Calculated properties

We ran HSE on a 2D slab of Hf2TiS3Se3 (+2% biaxial strain in its plane) and found that its theoretical minimum direct band gap is 1.668 eV.
When Zn2NCl in P3m1 (+3% biaxial strain in the (0001) plane, other dimensions held) is calculated with GGA-PBE (remark: doubtful: the gap is so narrow that the bands may be crossed or inverted), the theoretical band-gap energy is 0.1 eV. Experimentally, unstrained Zn2NCl (Pna21) has a band gap of 3.21 eV.
We ran GFN1-xTB (tight binding) on zinc-blende AlAs in F-43m and found that its mean atomic volume is 22 Å³/atom. As measured, AlAs (F-43m) has a volume of 22.67 Å³/atom (diffraction).
We ran r²SCAN+rVV10 on zinc-blende boron monophosphide in F-43m and found that its formation energy per atom is -0.5 eV atom⁻¹. In the lab, it shows a formation enthalpy of -115 kJ/mol (give or take 0.024, from β-rhombohedral boron and white phosphorus, at 298 K, by fluorine combustion calorimetry).
We ran GGA-PBE on corderoite (Hg3S2Cl2) in I213 and found that its mean atomic volume is 28 Å³/atom. In the lab, it shows a volume of 25.52 Å³/atom (diffraction).
We ran RPBE on HfZr2N3 in P-6m2 (+0.5% biaxial strain in the (0001) plane) and found that its DOS within ~0.4 eV of E_F is 0.248 states/eV per atom.
When PbHfSb2S2 in P4mm is calculated with GGA-PBE, the mean atomic volume is 25 Å³/atom.
We ran rVV10 on h-BN in P63/mmc and found that its electron effective mass m* is 0.55 m_e.
We ran optB88-vdW on ZrTaSe4 in P-3m1 and found that its DOS within ~0.2 eV of E_F is 0.435 states/eV per atom.
We ran GGA-PBE on BaSc2ZrS4 in C2/m and found that its unit-cell edge length a is 12.09 Å, its length of lattice vector b is 3.726 Å, its unit-cell edge length c is 8.083 Å, its crystal density is 4.131 g/cc, its average nearest-neighbour interatomic distance is 2.611 Å and its lattice parameter β (conventional cell) is 99.51 degrees.
When pseudocubic cadmium indium selenide (+1% biaxial strain in the (001) plane) is calculated with r²SCAN, the electron effective mass m* is 0.15 m_e. Experiment gives unstrained CdIn2Se4 (α, P-42m) an electron mass of 0.15 m_e (300 K, thermoelectric power).
We ran GGA-PBE on Sc2TiFe2Ge3 in Cmcm and found that its mean atomic volume is 16 Å³/atom.
When Pt3S2Se4 in P-3m1 is calculated with r²SCAN+D3(BJ)+SOC (remark: doubtful: it includes the strain energy of another functional's geometry), the formation energy per atom is -0.4 eV atom⁻¹.
We ran GGA-PBE on Ge2SiN4 in Imma (-3% biaxial strain in the (001) plane) and found that its electron effective mass m* is 0.39 m_e.
When ordered GaTe0.25Se0.5S0.25 in P3m1 is calculated with PBEsol+D3(BJ) (remark: doubtful: it includes the strain energy of another functional's geometry), the formation energy per atom is -0.5 eV atom⁻¹.
We ran DFT-LDA on CrTaS2Se2 in P3m1 and found that its DOS within ~0.2 eV of E_F is 0.509 states/eV per atom.
When NiCu9 in P-6m2 is calculated with MACE-MPA-0 (machine-learned potential), the formation energy per atom is 0.0 eV atom⁻¹.
We ran PET-OMat-S (machine-learned potential) on TiWO5 in Amm2 and found that its mean atomic volume is 13 Å³/atom.
We ran GGA-PBE on a 2D slab of WS2 (tungsten(IV) sulfide) (+2% biaxial strain in its plane) and found that its average nearest-neighbour interatomic distance is 2.434 Å, its vertical distance between the top and bottom atoms is 3.099 Å, its shortest bond length from S to its first coordination sphere is 2.434 Å and its distance from S to its farthest first-shell neighbor is 2.434 Å.
We ran GGA-PBEsol on cinnabar HgTe in P3121 (at 4 GPa) (remark: without LO-TO splitting) and found that its highest Γ-point phonon frequency is 165 cm^-1. Experiment gives HgTe (zinc blende, F-43m) a highest zone-centre phonon of 116 cm⁻¹ (film, 1.5 K, resonant Raman scattering).
When thortveitite-type cadmium diarsenate in C2/m is calculated with r²SCAN, the electron effective mass m* is 0.29 m_e.
We ran PET-MAD-S 1.6 (machine-learned potential) on BiGaN2 in P3m1 (remark: doubtful: the cell is unstable against strain in DFT) and found that its C11 is 234.1 GPa, its C12 is 85.28 GPa, its C13 is 32.00 GPa, its C33 is 90.34 GPa and its C44 is -14.31 GPa.
When PdCo3GeSi3 in Pm is calculated with SevenNet-l3i5 (machine-learned potential) (remark: doubtful: it relaxed to a cell whose proportions differ from the given one's by over 8%), the formation energy per atom is -0.5 eV atom⁻¹.
We ran GGA-PBEsol on Ga6P3As2Sb in Cm (-1% biaxial strain in the (010) plane) and found that its energy difference ΔE with respect to the unstrained lattice is 2.400 meV atom⁻¹ and its average in-plane normal stress (+ tensile, − compressive) is -1.618 GPa.